PET-MAD-S 1.6+D3(BJ) (machine-learned potential) run on AlN₄Sc₃ in Cmmm, #65 finished: atomic volume = 10.4 Å3/atom
mBJ run on cubic PbTiO3 in Pm-3m finished: hole effective mass (harmonic mean over directions) = 0.518 m0
PBEsol run on rutile hafnium oxide, +3% uniaxial deformation along [110] (remark: without LO-TO splitting) finished: highest optical phonon frequency at Γ = 777 1/cm [measured: unstrained HfO2 (P21/c): highest zone-centre phonon = 773 cm⁻¹ (Raman scattering)]
AM05 run on CuOScTe in Pmm2, #25 finished: theoretical energy gap = 0.00 eV
r2SCAN run on Ag₂NaPS₄ in P-42c, #112 (remark: doubtful: it includes the strain energy of another functional's geometry) finished: formation energy from the elements = -0.46 eV per atom
PBE run on MgO₂Zn in Cm, #8, +2.4% uniaxial deformation along [010] finished: me* = 0.26 m0
HSE06@PBE run on thortveitite-type indium disilicate finished: theoretical minimum direct energy gap = 4.696 eV
PBE+D3(BJ) run on O₄SnZr in P-3m1, #164, biaxially strained by +0.75% in the (0001) plane finished: E_strain = 1.733 meV/atom, average of the two in-plane principal stresses (tension taken as positive) = 2.890 GPa
PBEsol run on B2 ruthenium monosilicide, (001) biaxial strain, ε∥ = +2%, ε⊥ = 0 (remark: without LO-TO splitting) finished: highest optical phonon frequency at Γ = 208 1/cm
PBE run on AsIn₂Sb in P-4m2, #115 (remark: without LO-TO splitting) finished: highest optical phonon frequency at Γ = 186 1/cm
GFN1-xTB (tight binding) run on Ge₉Pb in Imm2, #44 finished: incompressibility = 65 GPa
r2SCAN run on YRu2 in P63/mmc finished: formation energy from the elements = -0.34 eV per atom
HSE06 run on C, sheet (remark: doubtful) finished: work function φ = 4.30 eV
MEAM (force field) run on FePt3 in P4/mmm, +0.75% biaxial strain in the (001) plane finished: E_strain = 1.104 meV/atom, average of the two in-plane principal stresses (tension taken as positive) = 1.612 GPa
PBE run on Fe5PtNi4 in P4/mmm finished: net spin moment = 1.64 Bohr magnetons per atom
EAM (force field) run on Ag3Al in Fm-3m finished: lowest Γ-point phonon frequency excluding acoustic modes (imaginary reported as negative) = 109.0 1/cm
SevenNet-0 (machine-learned potential) run on Ag₃Ni₃Sn₂ in P4mm, #99 (remark: without LO-TO splitting) finished: highest optical phonon frequency at Γ = 210 1/cm
GW (G0W0@LDA) run on cuprous oxide (Cu₂O) in Pn-3m, #224 finished: theoretical energy gap = 1.30 eV [measured: band gap = 2.06 eV (cuprite)]
MACE-MPA-0 (machine-learned potential) run on MgZn7O8 in Amm2 finished: formation energy from the elements = -1.72 eV per atom
r2SCAN run on CoGe₄Ni in R-3m, #166, using the RuNiGe₄ cell parameters finished: ⟨dNN⟩ = 2.483 Å, avg. NN distance at the Co site (8 neighbors) = 2.481 Å
MACE-MPA-0 (machine-learned potential) run on Hf₂MoSi₆ in I4/mmm, #139 finished: incompressibility = 153 GPa
PBEsol run on S₃SeSn₂, nanosheet, biaxial strain ε∥ = +2% (remark: doubtful) finished: CBM depth below vacuum = 5.28 eV
PBEsol run on CGe₂Si in Cm, #8 finished: atomic volume = 16.1 Å3/atom
PBE run on CoLaP₃ in C2/m, #12 finished: mean density of states in a window of roughly ±0.2 eV centred on EF = 0.574 states/eV per atom, spin polarization near the Fermi level = 1.20 %, largest local spin magnetic moment μ_spin = 0.463 Bohr magnetons